Calculated properties

[r²SCAN] RuO3 [P6322]: shear modulus = 116 GPa, Young's modulus (Y) = 286 GPa, Poisson's coefficient ν = 0.23, crystal density = 5.91 g/cm^3, inverse volume compressibility = 175 GPa, universal elastic anisotropy index = 0.73
[r²SCAN] monoclinic BaMo₂O₄(PO₄)₂ [P2₁/c, no. 14]: shear modulus = 38.2 GPa, Young's modulus (Y) = 95.3 GPa, Poisson's coefficient ν = 0.25, crystal density = 4.22 g/cm^3, inverse volume compressibility = 58.5 GPa, universal elastic anisotropy index = 1.5
[r²SCAN] cubic Hf-Pt-Sn compound HfPtSn [F4̄3m, no. 216]: shear modulus = 73.5 GPa, Young's modulus (Y) = 190 GPa, Poisson's coefficient ν = 0.29, crystal density = 12.8 g/cm^3, inverse volume compressibility = 153 GPa, universal elastic anisotropy index = 0.11
[r²SCAN+U] monoclinic Ce₂W₃O₁₂ (cerium tungsten oxide) [C2/c, no. 15]: shear modulus = 31.5 GPa, Young's modulus (Y) = 81.4 GPa, Poisson's coefficient ν = 0.29, crystal density = 6.69 g/cm^3, inverse volume compressibility = 65.2 GPa, universal elastic anisotropy index = 0.56 [measured: density = 6.77 g/cm³ (298 K)]
[r²SCAN+rVV10] tetragonal TbZrSb (terbium zirconium antimonide) [I4/mmm, no. 139]: shear modulus = 45.6 GPa, Young's modulus (Y) = 116 GPa, Poisson's coefficient ν = 0.28, crystal density = 8.19 g/cm^3, inverse volume compressibility = 87.0 GPa, universal elastic anisotropy index = 0.65
[r²SCAN+rVV10] tetragonal InTe [I4/mcm]: shear modulus = 15.5 GPa, Young's modulus (Y) = 38.7 GPa, Poisson's coefficient ν = 0.25, crystal density = 6.28 g/cm^3, inverse volume compressibility = 24.6 GPa, universal elastic anisotropy index = 0.22 [measured: density = 6.29 g/cm³ (298 K), bulk modulus = 28.7 GPa (high-pressure diffraction)]
[r²SCAN+rVV10] monoclinic UB₂O₆ [C2/c, no. 15]: shear modulus = 36.4 GPa, Young's modulus (Y) = 89.2 GPa, Poisson's coefficient ν = 0.23, crystal density = 5.27 g/cm^3, inverse volume compressibility = 31.2 GPa, universal elastic anisotropy index = 16 [measured: density = 5.1 g/cm³ (calculated from X-ray cell, X-ray diffraction)]
[r²SCAN] monoclinic Ba-In-Sn compound Ba₂In₃Sn₂ [C2/m, no. 12]: shear modulus = 20.8 GPa, Young's modulus (Y) = 52.4 GPa, Poisson's coefficient ν = 0.26, crystal density = 6.28 g/cm^3, inverse volume compressibility = 35.6 GPa, universal elastic anisotropy index = 0.64
[r²SCAN] tetragonal Cs₂MgH₄ (cesium magnesium hydride) [I4/mmm, no. 139]: shear modulus = 12.1 GPa, Young's modulus (Y) = 29.3 GPa, Poisson's coefficient ν = 0.22, crystal density = 3.57 g/cm^3, inverse volume compressibility = 17.0 GPa, universal elastic anisotropy index = 1.7
[r²SCAN] tetragonal Ni-Rh-Cu compound NiRhCu₂ [P4mm, no. 99]: shear modulus = 74.0 GPa, Young's modulus (Y) = 197 GPa, Poisson's coefficient ν = 0.33, crystal density = 10 g/cm^3, inverse volume compressibility = 193 GPa, universal elastic anisotropy index = 2.0
[r²SCAN] orthorhombic Mn₄Rh₂As₃ (manganese rhodium arsenide) [Amm2, no. 38]: shear modulus = 46.1 GPa, Young's modulus (Y) = 122 GPa, Poisson's coefficient ν = 0.32, crystal density = 7.89 g/cm^3, inverse volume compressibility = 110 GPa, universal elastic anisotropy index = 0.11
[r²SCAN+rVV10] triclinic C₁₆H₂₈Mg₃N₂O₂₄ [P1̄, no. 2]: shear modulus = 16.9 GPa, Young's modulus (Y) = 43.6 GPa, Poisson's coefficient ν = 0.29, crystal density = 1.84 g/cm^3, inverse volume compressibility = 29.1 GPa, universal elastic anisotropy index = 4.3